DFT results

crystal & symmetry & measured & theory & V/N [Å³/atom] \\
\hline
SiC & Iba2 & SiC (R3m): volume 10.33 Å³/atom (diffraction) & r²SCAN & 10.1 \\
CV$_2$ & P$\bar{3}$m1 & CV2 (Pbcn): volume 10.99 Å³/atom (diffraction) & GGA-PBEsol & 10.7 \\
Al2AsSb & P3m1 & - & GGA-PBEsol & 25.9 \\
Hg4ZnTe5 & R3m & - & Stillinger-Weber (force field) & 32.5 \\
LiH (lithium hydride) & Fm$\bar{3}$m & volume 8.16 Å³/atom (diffraction) & PW91 & 8.1 \\
Al3GaP4 & P-43m & - & rSCAN & 20.5 \\
Sc$_2$Ge$_2$S$_5$ & P$\bar{3}$m1 & - & rev-vdW-DF2 & 20.7 \\
Pt$_3$SSe$_5$ & P31m & - & PET-OMat-S+D3(BJ) (machine-learned potential) & 19.5 \\
Pb2STe & R-3m & - & GGA-PBE & 30.9 \\
Ag$_2$BiNbO$_6$ (silver bismuth niobium oxide) & R3 & - & GGA-PBEsol & 13.6 \\
Sr$_4$NbSnTi$_2$O$_{12}$ & I4/mmm & - & LDA & 12.3 \\
AgGaSSe & Cc & - & PET-MAD-S 1.6 (machine-learned potential) & 23.1 \\
CuAu-ordered InGaSb$_2$ & - & - & r²SCAN & 32.0 \\
Gd4LuSc3O12 & P-1 & - & GGA-PBE & 13.1 \\
CaMg2Sb2 & P-3m1 & volume 28.51 Å³/atom (diffraction) & GGA-PBE & 28.9 \\
NbW$_3$Ti$_2$C$_6$ (niobium tungsten titanium carbide) & C2/m & - & GGA-PBEsol & 10.2 \\
intermetallic Mn$_2$GaAl & Pmmm & - & PET-OMat-S (machine-learned potential) & 13.3 \\
HfZrSe$_4$ (hafnium zirconium selenide) & I$\bar{4}$m2 & - & MACE-MPA-0 (machine-learned potential) & 27.5 \\
CdSbSe$_3$ & C2/m & - & PBE+D3(BJ) & 27.2 \\
zinc-blende BP & F$\bar{4}$3m & volume 11.77 Å³/atom (diffraction) & revPBE+D3 & 11.6 \\
Zn4Hf3ZrO12 & R3 & - & SevenNet-l3i5 (machine-learned potential) & 12.0 \\
HfZrTi$_2$Si$_8$ (hafnium zirconium titanium silicide) & Cm & - & r²SCAN & 15.4 \\
Ga$_2$AlBAs$_4$ & Pm & - & PBEsol+D3(BJ) & 19.7 \\
Sr$_2$FeH$_6$ (strontium iron hydride) & Fm$\bar{3}$m & - & GGA-PBEsol & 11.0 \\
TiTaC$_2$ (titanium tantalum carbide) & R$\bar{3}$m & - & PET-OMAD-S (machine-learned potential) & 10.4 \\
marcasite-type RuP$_2$ & - & volume 14.42 Å³/atom (diffraction) & GGA-PBEsol & 14.3 \\
KTlCl$_2$ (potassium thallium chloride) & P4/mmm & - & GGA-PBE & 33.6 \\
Au2CuSn3 & R-3c & - & PET-OMAD-S (machine-learned potential) & 21.2 \\
GaAl2As3 & I-4m2 & - & GGA-PBEsol & 22.9 \\
zinc-blende HgSe & F-43m & volume 28.15 Å³/atom (diffraction) & PET-OMAD-S (machine-learned potential) & 28.8 \\
Ni$_3$C (nickel carbide) & R$\bar{3}$c & - & GGA-PBEsol & 9.5 \\
Pb$_4$SnS$_5$ (lead tin sulfide) & R$\bar{3}$m & - & GGA-PBE & 26.7 \\